Computed values

With HSEsol, we obtain for the (100) surface of SnPb2S3 (space group Immm) (8.3 Å film) an ionization energy of 4.88 eV.
With PBE, we obtain for a Cl-on-O substitution (Cl_O) in CoNiO2 (space group R-3m, #166) (1-in-14 replacement) a ΔE_sub of 2.34 eV.
With WC, we obtain for a film with its surfaces parallel to the (111) planes of SrH2 (~10 Å thick, outermost H replaced by Br) an ionization energy of 6.48 eV.
Calculations on CdSnO3 (space group C2/m) with PBE (remark: doubtful) yield a direction-averaged optical dielectric constant of 5.123 and a mean long-wavelength refractive index of 2.263.
With PBE, we obtain for CaCdF4 (space group Pmmn, #59) a formation energy per atom of -3.10 eV per atom.
Calculations on monoclinic InSe (space group C2/m) with HSE06@PBE yield a calculated direct band gap of 1.588 eV. In the lab, InSe (hexagonal layered) shows a smallest direct gap of 1.4 eV.
Calculations on neutral interstitial N (N_i) in marcasite-type RuSb2 ((001) biaxial strain ε = +0.8%, 24-atom cell, Ru-rich limit) with r²SCAN (remark: doubtful: it includes the strain energy of another functional's geometry) yield an E_f of 2.57 eV.
With PBE, we obtain for the (10-11) hexagonal-diamond Ge surface (space group P63/mmc, #194) (7.8 Å film with H-terminated surfaces) a nucleus-to-nucleus film thickness excluding hydrogen atoms of 7.541 Å and a smallest separation between two non-hydrogen atoms of 2.467 Å.
Calculations on the (11-20) Nb2CN surface (space group R-3m, #166) (film 4.7 angstroms in thickness) with PBE yield a workfunction of 4.02 eV.
Calculations on the (11-20) GaAl4Sb5 surface (space group R3m, #160) (film 8.7 angstroms in thickness) with PBEsol yield an E_vac − E_CBM of 4.20 eV.
Calculations on orthorhombic PtSi (space group Pnma, #62) with PBEsol yield a mean density of states in a window of roughly ±0.4 eV centred on E_F of 0.248 states/eV per atom.
Calculations on the (11-20) surface of Cu2SeBr (space group R3m) (3.9 Å film) with PBE+D3 yield a workfunction of 5.56 eV.
With PBE, we obtain for the (111) surface of Rh (space group Fm-3m) (4.4 Å film) a density of states at the Fermi level of 1.887 states/eV per atom.
With PBE+D3(BJ), we obtain for Mg4I7Br (space group P3m1, #156) a bulk elastic modulus of 18 GPa.
With vdW-DF, we obtain for the (010) GaAl3S6 surface (space group Cm, #8) (film 3.6 angstroms in thickness) (remark: doubtful: it includes the strain energy of another functional's geometry) a surface energy of 0.41 J m⁻².
With PBEsol, we obtain for the (100) surface of CoNbO4 (space group C2/m) (11.5 Å film) a mean nearest-neighbour (NN) spacing of 1.868 Å, an extent of the slab's atomic coordinates along the surface normal of 10.24 Å and a shortest interatomic distance of 1.788 Å.
With PBE+D3(BJ), we obtain for the (110) chalcopyrite CuGaSe2 surface (space group I-42d, #122) (film 4.0 angstroms in thickness) (remark: doubtful: it includes the strain energy of another functional's geometry) a surface energy of 0.51 J m⁻².
Calculations on a N-on-C substitution (N_C) in Si3C (space group P3m1, #156) (1-in-9 replacement) with r²SCAN yield a mean density of states in a window of roughly ±0.4 eV centred on E_F of 0.202 states/eV per atom.
With r²SCAN, we obtain for the (001) Mg4Ni3 surface (space group C2/m, #12) (film 5.3 angstroms in thickness) a mean density of states in a window of roughly ±0.2 eV centred on E_F of 0.750 states/eV per atom.
With PBEsol, we obtain for SnHf2TiO8 (space group P3m1, #156) a hole effective mass (harmonic mean over directions) of 1.570 m_e.
Calculations on C16 Zr2Rh with PBEsol yield a formation energy per atom of -0.57 eV per atom.
With MACE-MPA-0 (machine-learned potential), we obtain for Na2Te (space group Pnma, #62) a formation energy per atom of -0.93 eV per atom. Experiment gives Na2Te (II) a formation enthalpy of -351.5 kJ/mol.
Calculations on ZnSnO3 (space group C2/m, #12) with PBE yield a Hill shear modulus of 45.73 GPa and a VRH Young's modulus of 121.5 GPa.
With MACE-MPA-0 (machine-learned potential), we obtain for MgCdZnO3 (space group C2/m) an atomic volume of 11.2 Å³ per atom.
With r²SCAN, we obtain for the (11-20) AlCu surface (space group P-6m2, #187) (film 5.5 angstroms in thickness) a mean density of states in a window of roughly ±0.2 eV centred on E_F of 0.459 states/eV per atom.
Calculations on Ru2RhAl3 (space group P-3m1, #164) with PBE yield a formation energy referenced to the Pm-3m phases of RuAl and RhAl of -27.50 meV/atom.
With PBE, we obtain for the (100) t-HfO2 surface (film 3.6 angstroms in thickness) an ionization energy of 6.20 eV.
Calculations on a (100) film of TiSi (about 13 Å thick) with PBEsol yield a calculated band gap of 0.00 eV.
With HSE03, we obtain for a neutral Ga-on-As antisite in luzonite-type In3GaAs4 (space group P-43m) (32-atom cell) a largest local spin magnetic moment μ_spin of 0.260 μ_B.
With HSE06@PBE, we obtain for the (10-10) wurtzite GaP surface (film 13.4 angstroms in thickness) an E_vac − E_CBM of 3.60 eV. Experimentally, GaP (F-43m) has an electron affinity of 3.8 eV.
Calculations on BaSrAlNbO6 (space group I4/mmm) with PBEsol yield a calculated band gap of 0.48 eV.
Calculations on the (001) Si-II surface (film 9.8 angstroms in thickness) with RPBE yield a surface energy of 0.80 J m⁻². Experimentally, Si (Fd-3m) has a surface energy of 1.24 J/m² (single crystal, solid-vapour).